First-principles data

| formula | space group | system | theory | result | expt. |
|---|---|---|---|---|---|
| Be2Cd2ZnHgS6 | Cm | - | DD-r²SCANH | calculated band gap Eg 2.80 eV | - |
| Ti3Zn2NiInAl2 | Amm2, orthorhombic | - | hybrid DFT (HSE06) | calculated band gap Eg 0.00 eV | - |
| PdAg2Ga | Fmmm, orthorhombic | - | DFT-LDA | density of electronic states g(E) within roughly 0.4 eV on either side of the Fermi level 0.313 states/eV per atom | - |
| Al2AsSb | P3m1, trigonal | at 2 gigapascals | PBEsol on HSE06 bands+SOC | spherically averaged electron mobility μn (300 K) 2923 cm² V⁻¹ s⁻¹; basal-plane component of the electron mobility tensor at 300 K 3215 cm² V⁻¹ s⁻¹; c-axis electron mobility μn (300 K) 2339 cm² V⁻¹ s⁻¹; μh (300 K, directional average) 695.0 cm² V⁻¹ s⁻¹; basal-plane hole mobility at 300 K 950.7 cm² V⁻¹ s⁻¹; hole mobility μh along [001] at 300 K 183.8 cm² V⁻¹ s⁻¹ | - |
| ReB2-type RuB2 | - | - | r²SCAN-L | volume per atom 9.0 Å³ per atom | RuB2 (Pmmn): volume = 8.97 Å³/atom (diffraction) |
| Si2CN4 | Aea2, orthorhombic | [100] axis strained uniaxially by +1.2% | hybrid DFT (HSE06) | calculated band gap Eg 5.76 eV | - |
| CsLuS2O8 | P-3m1 | - | DFT (PBEsol) | formation energy -2.18 eV atom⁻¹ | - |
| Ag2Al2TeSe3 | C2, monoclinic | - | WC | calculated band gap Eg 1.05 eV | - |